[SevenNet-0 (machine-learned potential)] MnNi₃Pt₃Ru (space group P4mm, #99) (remark: doubtful: it relaxed to a cell whose proportions differ from the given one's by over 8%): average volume per atom = 13.1 Å³ per atom
[rev-vdW-DF2] 1T-tantalum diselenide, -1.5% (0001) biaxial strain: calculated bandgap energy = 0.00 eV; vs experimental value: unstrained TaSe2 (P63/mmc): band gap = 0 eV (a metal, no gap)
[DFT-r2SCAN] Cu2NiSn (space group Pm), +1% uniaxial strain along [100]: density of states N(E) averaged over approximately E_F ± 0.2 eV = 0.423 states/eV per atom
[DFT-r2SCAN] TiNiCuZn (space group P4mm) (remark: doubtful: it includes the strain energy of another functional's geometry): formation enthalpy = -0.21 eV per atom